PBE0+D3(BJ) gives Na3VO4 (trisodium orthovanadate) (#121) a calculated widest gap near the Fermi level of 6.359 eV and a calculated gap between filled and empty levels of 6.359 eV.
RPBE predicts that a neutral Si vacancy (site 1 of 2) in HfSnSi2O8 (I-4m2) (36-atom cell) has a calculated widest gap near the Fermi level of 1.769 eV and a calculated gap between filled and empty levels of 0.000 eV.
PBEsol+D3(BJ) gives CdAl2S4 (I41/amd) a calculated widest gap near the Fermi level of 2.496 eV and a calculated gap between filled and empty levels of 2.496 eV. Experimentally, CdAl2S4 (I-4) has a band gap of 3.82 eV (single crystal, 295 K, transmittance and reflectance).
BLYP gives SiGe (#160) (under +2.4% of biaxial strain in the (0001) plane ({111} on the underlying cubic axes)) a calculated widest gap near the Fermi level of 0.252 eV and a calculated gap between filled and empty levels of 0.252 eV. Experimentally, Si0.5Ge0.5 (alloy, amorphous) has an optical gap of 1.45 eV (film, hydrogenated a-Si,Ge:H, about 50 at.% Ge, glow discharge, Tauc plot).
HSE06@PBE predicts that InGaZnO4 (indium gallium zinc oxide) (#160) has a calculated widest gap near the Fermi level of 2.851 eV and a calculated gap between filled and empty levels of 2.851 eV. In experiments on InGaZnO4 (R-3m), the band gap is 3.5 eV (single crystal).
r2SCANh gives an Ag-for-Zn substitution (Ag_Zn) (site 4 of 4) in MgZn2O3 (#156) (1 in 12) a calculated widest gap near the Fermi level of 2.266 eV and a calculated gap between filled and empty levels of 0.000 eV. In the lab, MgZn2O3 (alloy, P63mc) shows a band gap of 3.99 eV (film, optical transmission).
PBE predicts that a neutral H interstitial (H_i) in YAlO3 (yttrium monoaluminate) (#155) (40-atom cell) has a calculated widest gap near the Fermi level of 3.641 eV and a calculated gap between filled and empty levels of 0.332 eV.
PBE predicts that Sc substituting for Mo (site 1 of 3) in MoSTe (Cm) (1 in 9) has a calculated widest gap near the Fermi level of 0.565 eV and a calculated gap between filled and empty levels of 0.000 eV.
PBE gives Ga3PAs2 (#156) (under -0.75% of biaxial strain in the (0001) plane ({111} on the underlying cubic axes)) a calculated widest gap near the Fermi level of 0.582 eV and a calculated gap between filled and empty levels of 0.582 eV.
HSEsol predicts that a neutral Si-on-Ti antisite in TiSiN2O (P1) (30-atom cell) has a calculated widest gap near the Fermi level of 3.811 eV and a calculated gap between filled and empty levels of 3.811 eV.
vdW-DF2 predicts that W4S7Te (P3m1) has a calculated widest gap near the Fermi level of 0.260 eV and a calculated gap between filled and empty levels of 0.260 eV.
HSE06 gives a neutral missing O atom (V_O) (site 2 of 4) in K3Ta2NbO9 (#123) (30-atom cell) (remark: doubtful: the moment doesn't fit the electron count, so bands are partly filled on this k-mesh) a calculated widest gap near the Fermi level of 2.815 eV, a calculated gap between filled and empty levels of 0.000 eV, a net spin moment of the cell of 1.494 μB and a largest spin moment on one atom of 0.197 μB.
WC predicts that a neutral B vacancy (site 2 of 2) in InGaB2N4 (I-4) (32-atom cell) has a calculated widest gap near the Fermi level of 1.600 eV and a calculated gap between filled and empty levels of 0.425 eV.
r2SCAN predicts that N substituting for S (site 3 of 3) in Cd4S3Se (R3m) (1 in 12) (remark: doubtful) has a calculated widest gap near the Fermi level of 1.001 eV.
PBEsol gives a neutral O interstitial (O_i) in CaFeP2O7 (#2) (44-atom cell) a calculated widest gap near the Fermi level of 0.485 eV and a calculated gap between filled and empty levels of 0.485 eV.
HSE06@PBE gives InGaS2 (#187) a calculated widest gap near the Fermi level of 1.818 eV and a calculated gap between filled and empty levels of 1.818 eV.
HSE06@PBE gives Zr substituting for Hf (site 1 of 2) in Hf2Si3C5 (P3m1) (1 in 8) a calculated widest gap near the Fermi level of 1.997 eV and a calculated gap between filled and empty levels of 1.997 eV.
WC predicts that HfZrO4 (hafnium zirconate) (#50) has a calculated widest gap near the Fermi level of 4.184 eV and a calculated gap between filled and empty levels of 4.184 eV.
PBEsol gives pyrite-type tin(IV) oxide a calculated widest gap near the Fermi level of 0.812 eV and a calculated gap between filled and empty levels of 0.812 eV. Measurements on SnO2 (phase not stated) find a band gap of 3.6 eV (macroscopic bulk).
PBE0@PBE predicts that a neutral missing Se atom (V_Se) (site 1 of 3) in Sn2SSe3 (#156) (24-atom cell) has a calculated widest gap near the Fermi level of 1.297 eV and a calculated gap between filled and empty levels of 1.297 eV.
PBE+D3 gives Si2C3 (I-4m2) a calculated widest gap near the Fermi level of 1.178 eV and a calculated gap between filled and empty levels of 1.178 eV.
HSE06 gives CdZn2S3 (#119) a calculated widest gap near the Fermi level of 2.758 eV and a calculated gap between filled and empty levels of 2.758 eV.
HSE06 predicts that a neutral La vacancy (site 2 of 3) in La3YO6 (Cm) (30-atom cell) has a calculated widest gap near the Fermi level of 4.479 eV, a calculated gap between filled and empty levels of 0.141 eV, a net spin moment of the cell of 3 μB and a largest spin moment on one atom of 0.735 μB.
LDA gives MgSO4 (Cmcm) a calculated widest gap near the Fermi level of 5.560 eV and a calculated gap between filled and empty levels of 5.560 eV.